Simulation summary

- GeZrO4 (Cmmm): GGA-PBE calculated density 5.497 g cm⁻³, nearest-neighbor distance averaged over all atoms 1.964 Å, lattice parameter along the a axis 6.601 Å, b-axis lattice constant 6.751 Å, unit cell dimension c 3.089 Å, smallest separation between any zirconium atom and another atom 2.074 Å
- MgZn4S5 (R3m): GGA-PBEsol calculated density 3.734 g cm⁻³, nearest-neighbor distance averaged over all atoms 2.328 Å, lattice parameter along the a axis 3.823 Å, unit cell dimension c 47.02 Å, average distance from the S site to its 4 nearest neighbors 2.345 Å
- ordered CdS0.25Se0.75 (R3m, #160): GGA-PBEsol calculated density 5.453 g cm⁻³, nearest-neighbor distance averaged over all atoms 2.593 Å, lattice parameter along the a axis 4.260 Å, unit cell dimension c 41.77 Å, average distance from the Cd site to its 4 nearest neighbors 2.610 Å
- Ge2Ga2S5 (P-3m1): rev-vdW-DF2 calculated density 4.249 g cm⁻³, nearest-neighbor distance averaged over all atoms 2.525 Å, lattice parameter along the a axis 3.659 Å, unit cell dimension c 15.00 Å, first-shell ⟨d⟩ at the S site 2.598 Å
- La2NiTiO6 (P4/mmm, #123): GGA-PBEsol calculated density 6.933 g cm⁻³, nearest-neighbor distance averaged over all atoms 2.062 Å, lattice parameter along the a axis 3.873 Å, unit cell dimension c 7.670 Å, average distance from the Ti site to its 6 nearest neighbors 1.927 Å
- ScTa2V (Pmm2): GGA-PBE calculated density 10.42 g cm⁻³, nearest-neighbor distance averaged over all atoms 2.815 Å, lattice parameter along the a axis 3.356 Å, b-axis lattice constant 4.549 Å, unit cell dimension c 4.778 Å, average distance from the Ta site to its 12 nearest neighbors 2.987 Å
- erbium vanadate (I-4m2, #119): GGA-PBE calculated density 5.760 g cm⁻³, nearest-neighbor distance averaged over all atoms 1.926 Å, lattice parameter along the a axis 3.898 Å, unit cell dimension c 10.71 Å, average distance from the V site to its 6 nearest neighbors 1.919 Å
- Rb2PtC2 (P-3m1, #164): GGA-PBE calculated density 4.768 g cm⁻³, nearest-neighbor distance averaged over all atoms 2.188 Å, lattice parameter along the a axis 5.467 Å, unit cell dimension c 5.247 Å, average distance from the Rb site to its 9 nearest neighbors 3.439 Å [lab value: a = 5.369, c = 5.224 Å (diffraction)]
- Pb2HgS3 (P3m1, #156): GGA-PBEsol calculated density 6.408 g cm⁻³, nearest-neighbor distance averaged over all atoms 2.672 Å, lattice parameter along the a axis 4.172 Å, unit cell dimension c 24.45 Å, average distance from the Pb site to its 4 nearest neighbors 2.837 Å
- PdAu (R-3m): GGA-PBEsol calculated density 16.00 g cm⁻³, nearest-neighbor distance averaged over all atoms 2.806 Å, lattice parameter along the a axis 2.820 Å, unit cell dimension c 13.71 Å, average distance from the Pd site to its 12 nearest neighbors 2.813 Å
- Pb2SnTiO6 (Fm-3m, #225), ε_biax = -1.5% in the (001) plane: GGA-PBEsol calculated density 8.967 g cm⁻³, nearest-neighbor distance averaged over all atoms 2.113 Å, shortest center-to-vertex distance in the Pb coordination polyhedron 2.784 Å, longest Pb–neighbour distance in the first coordination sphere 2.823 Å, strain along the (001) plane normal 1.238 %
- Ge6SiO8 (P6_3mc, #186): GGA-PBE calculated density 3.883 g cm⁻³, nearest-neighbor distance averaged over all atoms 1.845 Å, lattice parameter along the a axis 7.102 Å, unit cell dimension c 11.59 Å, average distance from the Ge site to its 2 nearest neighbors 1.937 Å
- RbAlSiO4 (P63): GGA-PBE calculated density 3.094 g cm⁻³, nearest-neighbor distance averaged over all atoms 1.861 Å, lattice parameter along the a axis 5.338 Å, unit cell dimension c 8.896 Å, average distance from the Rb site to its 9 nearest neighbors 3.106 Å [lab value: RbAlSiO4 (Pna21): density 3.14 g/cm³]
- InBN2 (P-6m2): rev-vdW-DF2 calculated density 4.965 g cm⁻³, nearest-neighbor distance averaged over all atoms 1.867 Å, lattice parameter along the a axis 3.080 Å, unit cell dimension c 18.76 Å, average distance from the In site to its 3 nearest neighbors 1.955 Å
- berlinite (aluminum orthophosphate) (P3_121, #152): LDA calculated density 2.697 g cm⁻³, nearest-neighbor distance averaged over all atoms 1.563 Å, lattice parameter along the a axis 4.892 Å, unit cell dimension c 10.87 Å, average distance from the Al site to its 4 nearest neighbors 1.736 Å [lab value: density 2.56 g/cm³ (berlinite), a = 4.94, c = 10.96 Å (hexagonal)]
- MgPd2In (Fm-3m, #225): GGA-PBE calculated density 8.543 g cm⁻³, nearest-neighbor distance averaged over all atoms 2.811 Å, lattice parameter along the a axis 6.492 Å, average distance from the Pd site to its 8 nearest neighbors 2.811 Å